HfZrB4 (P6/mmm, #191)
functional: r2SCAN+D3(BJ)-ATM
calculated bandgap energy: 0.00 eV

Li10SiP2Se12 (P4_2mc, #105), uniaxial ε_[100] = +1%, ε_⊥ = 0
functional: r2SCAN
remark: doubtful
m_h* (harmonic average over directions): 2.815 m_0

Lu3GaO (Pm-3m, #221)
functional: MACE-MPA-0 (machine-learned potential)
ΔE_f: -1.45 eV per atom

Hg4MgSe4Te (Imm2)
functional: PBEsol
ΔE_f: -0.34 eV per atom

Ta2MoSi2 (P4/mbm)
functional: PBEsol
ΔE_f: -0.54 eV per atom

MgBe3Se4 (P-43m), +3% biaxial strain in the (001) plane
functional: B1WC
calculated E_g^dir: 3.287 eV
E(ε) − E(0): 10.40 meV per atom
mean in-plane stress σ_∥ (positive = tensile): 2.887 GPa

VMo4S4Se6 (P3m1, #156), lattice parameters set to VSn4S4Se6 values
functional: LDA
average DOS within approximately ±0.4 eV of the Fermi level: 1.147 states/eV per atom
spin polarisation of the electronic states near the Fermi level: 17.33 %
maximum local spin moment: 1.462 μ_B

WC-type zirconium monotelluride
functional: SCAN
average DOS within approximately ±0.2 eV of the Fermi level: 0.140 states/eV per atom

Pt2GaSi (P2_1/m, #11)
functional: PBEsol
length of lattice vector a: 5.576 angstrom
b-axis lattice constant: 3.518 angstrom
cell parameter along the c axis: 6.224 angstrom
ρ: 13.28 g/cm³
mean nearest-neighbour distance: 2.445 angstrom
∠(a, c) of the conventional cell: 90.23 °

In4GaN2As3 (Cm, #8)
functional: PBEsol
atomic volume: 21.0 A^3/atom

Al6N2P3As (P3m1, #156), pressure: 2 GPa
functional: r2SCAN
reflectance (589 nm): 24.41 %
n(589 nm): 2.951
optical extinction coefficient at a wavelength of 589 nm: 0.074
n(193 nm): 2.086
optical extinction coefficient at a wavelength of 193 nm: 2.625

MgZrF6 (P4/mmm), +2.4% biaxial strain in the (001) plane
functional: HSE06
calculated E_g^dir: 2.257 eV

NaRhS2 (R-3m)
functional: PBEsol
remark: doubtful
mean electronic dielectric constant ε_∞: 11.54
long-wavelength refractive index n_∞ averaged over polarisation directions: 3.397

C6H3F5O3Se (P-1, #2), pressure: 0.5 GPa
functional: HSE06+D3(BJ)
calculated E_g^dir: 4.822 eV

CsRbVF2Br4 (I-4m2)
functional: PBEsol
atomic volume: 30.5 A^3/atom

AlSe2 (Pa-3, #205)
functional: LDA
average DOS within approximately ±0.4 eV of the Fermi level: 0.611 states/eV per atom

Sc4ZrO (C2/c)
functional: vdW-DF2
remark: doubtful: it includes the strain energy of another functional's geometry
ΔE_f: -1.08 eV per atom

Re2MoTe6 (C2/m), at 6 GPa
functional: optB88-vdW
calculated bandgap energy: 0.00 eV

Ca2FeMoO6 (P4/mmm, #123)
functional: vdW-DF
net magnetization: 0.33 μ_B/atom
observed: Ca2FeMoO6 (B-site ordered monoclinic double perovskite, P21/c): saturation moment per atom 0.36 μB (ceramic, 5 K, SQUID magnetometry)

La4GeP2Se (Cmmm)
functional: PBEsol
atomic volume: 27.6 A^3/atom

Ag2CdSnSe3Te (Cm, #8)
functional: HSE06
atomic volume: 29.6 A^3/atom

calcium peroxide (CaO2) (I4/mmm, #139), pressure: 8 GPa
functional: PBEsol
calculated bandgap energy: 2.78 eV

PbHgSe2 (P4/mmm, #123)
functional: r2SCAN+rVV10
remark: doubtful: it includes the strain energy of another functional's geometry
ΔE_f: -0.13 eV per atom

Li4CoSn2S7 (C2)
functional: mBEEF
net magnetization: 0.21 μ_B/atom